{"formula": "triclinic MnCuO2", "sg": "P-1", "case": "(001)-plane biaxial strain: +4.5%", "xc": "MACE-MPA-0 (machine-learned potential)", "volume [Å³/atom]": 13.2, "experiment": "unstrained MnCuO2 (C2/m): volume = 11.38 Å³/atom (diffraction)"}
{"formula": "monoclinic Pb3GeO4", "sg": "Cm", "xc": "vdW-DF2", "remark": "doubtful: it includes the strain energy of another functional's geometry", "formation energy [eV/atom]": -1.19}
{"formula": "C54 Al2Ru", "xc": "GGA-PBEsol", "bulk modulus [GPa]": 180}
{"formula": "rhombohedral Al5GaN6", "sg": "R32", "xc": "HSE06@PBE", "calculated band gap [eV]": 3.99}
{"formula": "2H-SiC", "case": "(10-10)-plane biaxial strain: +1.6%", "xc": "Tersoff (force field)", "volume [Å³/atom]": 10.0, "experiment": "unstrained SiC (P63mc): volume = 10.34 Å³/atom (diffraction)"}
{"formula": "hexagonal Ba2CsPBr2", "sg": "P-6m2", "xc": "RPBE", "remark": "doubtful", "hole mass (harmonic mean over directions) [m_e]": 2.510}
{"formula": "TaNbO4", "sg": "Cmmm", "case": "at 8 GPa", "xc": "GGA-PBE", "longest distance from Nb to its first shell of neighbours [Å]": 2.070, "change in volume [%]": -3.033}
{"formula": "4H-Ge", "case": "(0001)-plane biaxial strain: -1.2%", "xc": "HSE", "calculated band gap [eV]": 0.44}
{"formula": "B2 SiCo", "xc": "DFT-LDA", "magnetic moment [μB/atom]": 0.16}
{"formula": "trigonal CrHf2N3", "sg": "P-3m1", "case": "+4.5% biaxial (0001) strain at constant perpendicular cell length", "xc": "PBE+rVV10L", "magnetic moment [μB/atom]": 0.29}
{"formula": "cubic NiSi2", "sg": "Fm-3m", "case": "uniaxially strained by -3% along [001], zero transverse strain", "xc": "revPBE", "lowest optical phonon at the zone centre (negative if imaginary) [cm⁻¹]": 305.8}
{"formula": "trigonal MgSiN2", "sg": "P3m1", "case": "under 12 GPa", "xc": "SCAN", "lowest optical phonon at the zone centre (negative if imaginary) [cm⁻¹]": 210.1}
{"formula": "hexagonal VWS4", "sg": "P-6m2", "case": "ε_[1-100] = +1%, uniaxial", "xc": "GGA-PBE", "density of states within about 0.2 eV of the Fermi level [states/eV per atom]": 0.275, "spin polarisation near the Fermi level [%]": -44.08, "largest spin moment on one atom [μB]": 0.815}
{"formula": "face-centered cubic Pd", "xc": "optB88-vdW", "bulk modulus [GPa]": 175, "experiment": "bulk modulus = 189 GPa (fcc)"}
{"formula": "trigonal Sn6AgAu5", "sg": "P-3m1", "xc": "SevenNet-0 (machine-learned potential)", "bulk modulus [GPa]": 67}
{"formula": "cubic In2O", "sg": "Pn-3m", "case": "under 2 GPa", "xc": "DFT-LDA", "remark": "without LO-TO splitting", "highest zone-center phonon [cm-1]": 370}
{"formula": "orthorhombic WCoP", "sg": "Pnma", "case": "shear strain of +3.6% between the [010] and [001] directions", "xc": "GGA-PBEsol", "density of states within about 0.4 eV of the Fermi level [states/eV per atom]": 0.621, "energy relative to the unstrained cell [meV/atom]": 6.073, "shear stress [GPa]": 4.498}
{"formula": "orthorhombic ordered AlP0.75As0.25", "sg": "Amm2", "case": "at the lattice parameters of Al4P3Sb", "xc": "WC", "calculated band gap [eV]": 1.33}
{"formula": "ScTaO4", "sg": "I-4m2", "case": "-3% uniaxial strain along [100]", "xc": "GGA-PBEsol", "hole mass (harmonic mean over directions) [m_e]": 1.852, "energy relative to the unstrained cell [meV/atom]": 12.06, "uniaxial stress, positive in tension [GPa]": -9.508}
{"formula": "trigonal ordered GaTe0.5Se0.5", "sg": "P-3m1", "xc": "MACE-MPA-0+D3(BJ) (machine-learned potential)", "elastic constant C44 [GPa]": 13.92, "Poisson's ratio (Hill average)": 0.250}
{"formula": "GeSi3C3Sn", "sg": "P3m1", "xc": "r²SCAN", "remark": "doubtful: it includes the strain energy of another functional's geometry", "formation energy [eV/atom]": -0.01}
{"formula": "trigonal Ga2InLuO6", "sg": "P-3m1", "case": "(0001)-plane biaxial strain: -3%", "xc": "PET-OMat-S (machine-learned potential)", "lowest optical phonon at the zone centre (negative if imaginary) [cm⁻¹]": 74.15}
{"formula": "hexagonal NiPdRu2Si2", "sg": "P-6m2", "xc": "SCAN", "density of states within about 0.2 eV of the Fermi level [states/eV per atom]": 0.609}
{"formula": "hexagonal Ni6ZrCaSi4", "sg": "P6/mmm", "xc": "MACE-MPA-0 (machine-learned potential)", "lowest optical phonon at the zone centre (negative if imaginary) [cm⁻¹]": 69.39}